First-principles data

compound; symmetry; system; functional; remark; result; lab value
WTi3Si4; Pmm2; -; DFT-r2SCAN; -; "lattice parameter a 3.003 angstrom; unit-cell parameter b 8.127 angstrom; c 4.835 angstrom; theoretical density 6.188 g/cm3; ⟨d_NN⟩ 2.616 angstrom; shortest W–X distance (X in the first shell) 2.592 angstrom"; -
InAlO3; Cm; +1.6% biaxial strain in the (010) plane, other dimensions held; HSE06@PBE; -; theoretical lowest direct band-gap energy E_dir 3.540 eV; -
2H-WS2; -; under uniaxial strain of -0.75% in the [11-20] direction; SevenNet-l3i5+D3(BJ) (machine-learned potential); without LO-TO splitting; top zone-centre optical mode 440 cm⁻¹; unstrained WS2 (P63/mmc): highest zone-centre phonon 438.3 cm⁻¹ (powder, 300 K, infrared reflectance)
rutile (TiO2); -; under uniaxial strain of +2% in the [100] direction, other dimensions fixed; DFT-PBEsol; -; theoretical electronic band gap 1.9 eV; unstrained TiO2 (rutile, P42/mnm): band gap 3.0 eV (direct)
Ti4WC5; R-3m; +2% uniaxial strain along [0001]; DFT-PBEsol; -; mean transverse strain ε_trans -0.445 %; -
AuZn2; I4/mmm; +0.75% uniaxial strain along [110]; DFT-PBEsol; -; cell volume per atom 15 Å³/atom; -
Pb2HfTiO6; P4/mmm; -; DFT-PBE; doubtful; directionally averaged hole effective mass (harmonic mean) 0.447 m_0; -
SnGe9Si6; P3m1; +1% uniaxial strain along [0001]; PET-MAD-S 1.6 (machine-learned potential); -; "energy relative to the unstrained structure 1.153 meV per atom; tension-positive uniaxial stress 1.506 GPa"; -